Calculated properties

formula; symmetry; system; functional; remark; result; measured
Sr2ThAg2S5; C2/m, no. 12; -; HISS+SOC; -; cell volume per atom 24.4 Å³ per atom; -
LiGeP; P3m1, no. 156; -; vdW-DF3-opt1; -; hole conductivity effective mass (directional harmonic mean) 0.513 m_e; -
Ga4Al2P3As3; P-4m2; +4.5% uniaxial strain along [100]; PBEsol+D3(BJ); -; calculated Eg (direct) 0.987 eV; -
PdCd; P4/mmm; -; AM05; -; "product of resistivity and electron mean free path in the ab plane 14.63 10⁻¹⁶ Ω m²; bulk resistivity × MFP, c direction 8.181 10⁻¹⁶ Ω m²"; -
D022 TaAl3; -; +2% biaxial strain in the (001) plane; hybrid DFT (HSE06); -; cell volume per atom 16.2 Å³ per atom; unstrained TaAl3 (I4/mmm): volume 15.75 Å³/atom (293 K, diffraction)
RhSb; P63/mmc; -; vdW-DF; -; "DOS within ~0.2 eV of EF 0.607 states/eV per atom; average band velocity magnitude at EF 6.107 10⁵ m/s"; -
Ga2ScAsS3; Cm, no. 8; -; SevenNet-0 (machine-learned potential); without LO-TO splitting; highest-frequency Γ mode without LO–TO splitting 371 cm-1; -
In2Al3AsBi4; R3m, no. 160; on the lattice of In2Al3AsSb4; DFT-PBEsol; -; DOS within ~0.2 eV of EF 0.082 states/eV per atom; -
NaRhF6; R-3; -; DFT (r2SCAN); without LO-TO splitting; highest-frequency Γ mode without LO–TO splitting 647 cm-1; -
Sn2PbGeSe2Te2; Pm, no. 6; -1.6% biaxial strain in the (001) plane; hybrid DFT (HSE06); -; calculated band gap 0.25 eV; -
RbCrS2; R3m, no. 160; -; DFT-PBEsol; -; elastic-constant Debye temperature TD 354.7 K; -
BeZnI3Br; P1, no. 1; -; MACE-MPA-0+D3(BJ) (machine-learned potential); -; formation enthalpy -0.93 eV atom⁻¹; -